DFT results

We ran MACE-MPA-0 (machine-learned potential) on Ba2PbGeO6 [P21, #4] (remark: without LO-TO splitting) and found that its highest zone-center phonon frequency is 715 cm⁻¹.

We ran r²SCAN on AuCuSc2Te4 [I-42m, #121] and found that its hole mass (harmonic mean over directions) is 0.893 m_e.

We ran LAK on Ga5Al3Sb8 [P3m1] and found that its calculated band gap is 0.75 eV.

We ran HSE06 on RbIrSe2 [R3m] (on the lattice of KIrSe2) and found that its calculated band gap is 2.00 eV.

We ran LDA on ordered Ga0.2Al0.8N [I-4, #82] (remark: doubtful: it includes the strain energy of another functional's geometry) and found that its formation energy is -1.54 eV per atom.

We ran HISS on rock-salt YN [Fm-3m, #225] (+3% uniaxial strain along [001], other dimensions held) and found that its calculated smallest direct gap is 2.139 eV, its energy relative to the unstrained cell is 12.58 meV/atom and its uniaxial stress, positive in tension is 8.719 GPa. Measurements on unstrained YN (Fm-3m) find a smallest direct gap of 1.45 eV (powder, optical absorption edge).

We ran MACE-MPA-0 (machine-learned potential) on CuZn3Te4 [P-43m, #215] (+2% biaxial strain in the (110) plane, other dimensions held) and found that its energy relative to the unstrained cell is 6.750 meV/atom and its mean in-plane stress, positive in tension is 1.798 GPa.

We ran r²SCAN on CuCo2Al3 [P4/mmm, #123] and found that its density of states within about 0.2 eV of the Fermi level is 0.372 states/eV per atom.

When Hf4W [I4/m, #87] is calculated with PET-OMat-S (machine-learned potential), the lowest optical phonon at the zone centre (negative if imaginary) is 47.41 cm⁻¹.

We ran optB88-vdW on La2PdCu [P4/mmm] and found that its formation energy is -0.48 eV per atom.

When KAu2P2 [I4/mmm, #139] is calculated with HSE06, the formation energy is -0.13 eV per atom.

We ran optB86b-vdW on CaHfSb2 [R3m, #160] (on the lattice of CaTiSb2) and found that its density of states within about 0.2 eV of the Fermi level is 0.276 states/eV per atom and its mean Fermi velocity is 5.987 10⁵ m/s.

We ran HISS+SOC on SrAuSn3 [I4mm, #107] and found that its calculated band gap is 0.00 eV.

We ran PET-OMAD-S (machine-learned potential) on ordered W1.5Mo0.5AlC [P3m1, #156] and found that its volume is 13.1 Å³ per atom.

When Ta3NbW2Cu2 [Pmm2] is calculated with r²SCAN, the formation energy is 0.04 eV per atom.

When NaLiAg2HfS4 [P-42m, #111] (-1% biaxial strain in the (001) plane) is calculated with LDA, the calculated band gap is 1.54 eV.

We ran LDA on LaAuOS [Cmme, #67] and found that its hole mass (harmonic mean over directions) is 0.253 m_e, its shear modulus (Hill average) is 36.84 GPa, its Young's modulus (Hill average) is 97.73 GPa, its Poisson's ratio (Hill average) is 0.327 and its longitudinal speed of sound in a polycrystal is 4.051 km/s.

We ran HSE06 on Nb2CuCS2 [P3m1] (remark: without LO-TO splitting) and found that its highest zone-center phonon frequency is 646 cm⁻¹.

When Sn2Se2S [Pm] is calculated with r2SCAN+rVV10, the density is 5.663 g/cm³, the mean distance to the nearest neighbour is 2.715 Å, the lattice constant a is 6.839 Å, the lattice constant b is 3.947 Å, the lattice constant c is 9.552 Å and the β of the conventional cell is 103.6 °.

We ran LDA on Ba2Ag3Ga [Pmm2, #25] and found that its lowest optical phonon at the zone centre (negative if imaginary) is 65.88 cm⁻¹.

We ran PET-OMAD-S (machine-learned potential) on In3Ga2AlAs6 [C222, #21] (remark: without LO-TO splitting) and found that its highest zone-center phonon frequency is 331 cm⁻¹.

When Ir2Si [Fm-3m] is calculated with HSE06, the formation energy is -0.60 eV per atom.

When open-framework Si (Si24) (+3.38% shear strain between [010] and [001]) is calculated with r²SCAN, the energy relative to the unstrained cell is 2.842 meV/atom and the shear stress is 1.242 GPa.

When ordered AuSeBr0.75Cl0.25 [P1, #1] is calculated with r2SCAN+D3(BJ), the hole mass (harmonic mean over directions) is 1.395 m_e, the highest zone-centre vibration of the computed cell is 321.4 cm⁻¹ and the energy of mixing from AuSeCl and AuSeBr in the P-1 structure is 0.578 meV/atom.